Simulation summary

RuIr₃O₈ (space group Immm)
functional: r2SCAN
DOS within ~0.4 eV of EF: 0.463 states/eV per atom

Ge₃Sn₈C (space group P3m1), (0001)-plane biaxial strain: -3%
functional: AM05
calculated energy band gap: 0.00 eV

BaCaGeS₄ (space group P2₁/m), uniaxial strain ∥ [100]: -3%, transverse dimensions constant
functional: r2SCAN
harmonic mean of the directional hole effective masses: 0.765 m_e
strain energy: 5.822 meV per atom
uniaxial stress σ (positive in tension): -2.351 GPa

RhSb₃Se₃S₅ (space group Cm)
functional: LDA
DOS within ~0.4 eV of EF: 0.404 states/eV per atom

Sn3Si4C2Ge5 (space group R3m)
functional: PET-OMAD-S (machine-learned potential)
enthalpy of formation: 0.38 eV/atom

SiP₂O₇ (space group P6₃/m), (0001)-plane biaxial strain: -1%
functional: PBEsol
out-of-plane strain ε⊥ for the (0001) orientation: 0.288 %

BaRu₂Ge₂ (space group Fddd)
functional: SG4
DOS within ~0.2 eV of EF: 0.299 states/eV per atom

NbSe (space group P63/mmc)
functional: LDA
DOS within ~0.2 eV of EF: 0.728 states/eV per atom
Fermi-surface average of vF: 5.012 10⁵ m/s

Sn₃SeTe₂ (space group P-3m1), in the unit cell of Ge₃SeTe₂
functional: vdW-DF-C09
calculated energy band gap: 0.00 eV

C2H18CdN2O12S2 (space group P-1), at 0.5 GPa
functional: PET-OMAD-S+D3(BJ) (machine-learned potential)
volume: 8.6 Å³ per atom
experiment: C2H18CdN2O12S2 (P-1) at ambient pressure: volume = 9.09 Å³/atom (293 K, diffraction)

Ta₂Co₅NiAl₄ (space group I4/mmm)
functional: WC
DOS within ~0.4 eV of EF: 0.595 states/eV per atom

CsScS₂ (space group P6₃/mmc), P = 2 GPa
functional: PET-OMAD-S (machine-learned potential)
volume: 23.8 Å³ per atom

W₅MoN₆ (space group P3m1), (0001)-plane biaxial strain: -2%
functional: BEEF-vdW
volume: 11.6 Å³ per atom

Co2NiAl4 (space group R-3m)
functional: HSE06
volume: 12.6 Å³ per atom

GaAl₄N₂P₃ (space group I-4m2), uniaxial strain ∥ [001]: +1%, transverse dimensions constant
functional: HSE06
calculated minimum direct band gap: 0.567 eV
strain energy: 0.788 meV per atom
uniaxial stress σ (positive in tension): 1.565 GPa

Ag₄SeF₂ (space group I4/mmm)
functional: vdW-DF-cx
enthalpy of formation: -0.41 eV/atom

V₃Ru₄Zn (space group R-3m)
functional: optB86b-vdW
DOS within ~0.2 eV of EF: 0.659 states/eV per atom

Sr₆AgIn (space group I4/mmm), [110] axis strained uniaxially by +1.5%
functional: PBEsol
DOS within ~0.2 eV of EF: 0.935 states/eV per atom
strain energy: 0.573 meV per atom
uniaxial stress σ (positive in tension): 0.384 GPa

PdPbF₆ (space group R-3m)
functional: vdW-DF-C09
remark: doubtful
harmonic mean of the directional hole effective masses: 2.357 m_e

Nb₆Cu₇ (space group R-3m)
functional: HSE06
c33: 281.1 GPa
c44: 64.84 GPa
ν_VRH: 0.325
polycrystalline P-wave velocity: 5.388 km/s
aggregate shear-wave velocity VS: 2.746 km/s
ΘD (elastic): 374.9 K

As₂SnTeSe₄ (space group P1), in the unit cell of Sb₂SnTeSe₄
functional: r2SCAN
remark: doubtful
harmonic mean of the directional hole effective masses: 0.840 m_e

TaCu₂In (space group P4/mmm)
functional: r2SCAN
DOS within ~0.2 eV of EF: 0.397 states/eV per atom
Fermi-surface average of vF: 7.460 10⁵ m/s

NiRhAl₂ (space group Imm2), in the unit cell of NiAgAl₂
functional: r2SCAN
DOS within ~0.2 eV of EF: 0.647 states/eV per atom
Fermi-surface average of vF: 3.818 10⁵ m/s

CsRbCdFeH6 (space group P3m1)
functional: PBEsol
calculated energy band gap: 1.36 eV